First-principles data

At the PBEsol level, P_O in fluorite plutonia (3.12% P doping) (remark: doubtful) shows a D(E) averaged from about 0.4 eV below to about 0.4 eV above EF of 1.183 states/eV per atom and a spin polarisation near the Fermi level of 99.95 %.
At the r²SCAN+rVV10 level, hcp Co [P63/mmc] shows a D(E) averaged from about 0.4 eV below to about 0.4 eV above EF of 0.831 states/eV per atom, a spin polarisation near the Fermi level of -66.97 % and a largest local spin magnetic moment μ_spin of 1.798 μB. As measured, it has an ordered moment of 1.71 μB (powder, for Co).
According to r²SCAN+rVV10, Se_O in tetragonal Bi1 La2 O2 [#139] (1/10 substitution) has a D(E) averaged from about 0.4 eV below to about 0.4 eV above EF of 0.185 states/eV per atom.
According to r2SCAN, Vac_Ni⁰ in tetragonal Ga1 Ni1 V1 [#107] (27-atom host supercell, chemical potentials taken from the elemental phases) has an E_f of 1.37 eV.
At the WC level, the (010) monoclinic Ag1 Bi1 Sn2 surface [#11] (film 13.0 angstroms in thickness) shows a D(E) averaged from about 0.2 eV below to about 0.2 eV above EF of 0.624 states/eV per atom.
At the PBEsol level, Sb_B in w-boron nitride (1/24 substitution) shows a calculated largest spacing between adjacent energy levels near the Fermi level of 3.215 eV and a calculated electronic gap between occupied and empty levels of 1.091 eV. In the lab, undoped BN (h-BN, P63/mmc) shows a band gap of 5.9 eV (approximate).
According to HSE06, V_Ga⁰ in hexagonal Al2 Ga1 P3 [#186] (36-atom host supercell, chemical potentials taken from the elemental phases) (remark: doubtful: it includes the strain energy of another functional's geometry) has an E_f of 5.40 eV.
According to r²SCAN+SOC, Se_P in hexagonal P2 Pd1 W1 [#194] (1/16 substitution) has a D(E) averaged from about 0.4 eV below to about 0.4 eV above EF of 0.277 states/eV per atom.
At the HSE06+D3(BJ) level, S_Se⁰ (site 7 of 7) in trigonal In8 S1 Se7 [#156] (48-atom simulation cell) shows a calculated largest spacing between adjacent energy levels near the Fermi level of 1.185 eV and a calculated electronic gap between occupied and empty levels of 1.185 eV.
At the PBEsol level, Pt_Au (site 2 of 3) in tetragonal Au6 Si1 [#123] (1/24 substitution) shows a D(E) averaged from about 0.4 eV below to about 0.4 eV above EF of 0.344 states/eV per atom.
At the r2SCAN level, LaSi [Cmcm] shows a bulk elastic modulus of 67 GPa.
At the HSE06 level, Pb substituting for Li (next to 4 Li and 4 Si) in Li2MgSi [F-43m] (1 in 32) shows a calculated largest spacing between adjacent energy levels near the Fermi level of 0.294 eV and a calculated electronic gap between occupied and empty levels of 0.000 eV.
At the WC level, the (100) tetragonal rubidium calcium trichloride surface [#127] (film 7.4 angstroms in thickness) shows a conduction band minimum below the vacuum level of 1.32 eV.
According to PET-OMat-S (machine-learned potential), Ga_Cu in stannite CZGeSe (1/8 substitution) has a substitution energy E_sub of 0.36 eV.
At the PBEsol level, the (11-20) surface of YbZn2As2 [P-3m1] (6.2 Å film) shows a vacuum work function of 3.76 eV.
At the r2SCAN level, Ge_Ni (site 1 of 3) in monoclinic Mg1 Ni2 O4 [#12] (1/8 substitution) (remark: doubtful: the average over energy may be far from the value at the Fermi level itself, and can even change the other way) shows a D(E) averaged from about 0.4 eV below to about 0.4 eV above EF of 0.169 states/eV per atom.
At the r²SCAN+rVV10 level, the (101) tetragonal Ni1 P1 Ta4 surface [#124] (film 7.6 angstroms in thickness) shows a vacuum work function of 4.32 eV.
At the r2SCAN level, Ru_Rh in monoclinic Ga3 Rh2 Sr2 [#12] (1/8 substitution) (remark: doubtful: the cells may differ in a second way, such as a distortion that only some of them made, so their differences needn't come from the stated change) shows a D(E) averaged from about 0.4 eV below to about 0.4 eV above EF of 0.410 states/eV per atom.
At the HLE17 level, the (110) cubic Al2 Ir1 V1 surface [#225] (film 8.5 angstroms in thickness) (remark: doubtful) shows a vacuum work function of 5.13 eV.
According to r2SCAN, an atomically thin sheet of In8 S2 Se1 Te5 (remark: doubtful) has a conduction band minimum below the vacuum level of 4.23 eV.
According to LDA, trigonal Al2 Ga3 In1 N6 [#157] has a conduction-band effective mass of 0.21 m_e.
At the r2SCAN level, an atomically thin sheet of monoclinic Hf2 Se7 Te1 Ti2 [#6] (number of layers: 2) (remark: doubtful) shows a vacuum work function of 5.33 eV.
At the WC level, monoclinic Cs2 Se4 Sr1 Zn2 [#12] (remark: doubtful) shows a hole effective mass (harmonic mean over directions) of 0.676 m_e.
At the HSE06 level, the (101) tetragonal Mo2 Ti3 Zn1 surface [#123] (film 6.0 angstroms in thickness) shows a vacuum work function of 3.35 eV.